MACE-MPA-0+D3(BJ) (machine-learned potential) predicts that cubic lithium orthoantimonate (Li3SbO4) (P-43m, No. 215) has an E_form of -1.58 eV/atom.
DFT (PBE) predicts that tetragonal bismuth oxytelluride (Bi2O2Te) (I4/mmm, No. 139) has an E_form of -0.90 eV/atom.
Experiment gives Al4C3 (R-3m) a formation enthalpy of -207.3 kJ/mol, or -0.3069 eV/atom (298 K, solution calorimetry in hydrochloric acid). DFT (LDA) predicts that rhombohedral aluminium carbide (remark: doubtful: it includes the strain energy of another functional's geometry) has an E_form of -0.13 eV/atom.
optB88-vdW gives tetragonal Ca3BN3 (P4/mmm, No. 123) (remark: doubtful: it includes the strain energy of another functional's geometry) an E_form of -1.36 eV/atom.
DFT (PBE) predicts that rhombohedral PtPbSTe (R3m, No. 160) (remark: doubtful: it includes the strain energy of another functional's geometry) has an E_form of -0.20 eV/atom.
DFT (LDA) predicts that B2 CoFe (Pm-3m) has an E_form of 0.04 eV/atom.
r²SCAN+rVV10 gives trigonal Pb2Si3C3Sn2 (P3m1, No. 156) (remark: doubtful: it includes the strain energy of another functional's geometry) an E_form of 0.36 eV/atom.
DFT (PBE) predicts that orthorhombic Ge2ZrTiO6 (Amm2, No. 38) has an E_form of -2.28 eV/atom.
MACE-MPA-0 (machine-learned potential) predicts that orthorhombic Sn2SbNbO6 (Amm2, No. 38) has an E_form of -1.77 eV/atom.
r²SCAN+D3(BJ) gives monoclinic K2Hg3Ge2Te8 (C2, No. 5) (remark: doubtful: it includes the strain energy of another functional's geometry) an E_form of -0.37 eV/atom.
SevenNet-0 (machine-learned potential) predicts that tetragonal Sr2ZrSnO6 (P4/mmm, No. 123) has an E_form of -2.73 eV/atom.
DFT (PBE) predicts that hexagonal Lu2FeGa3 (P63/mmc, No. 194) has an E_form of -0.50 eV/atom.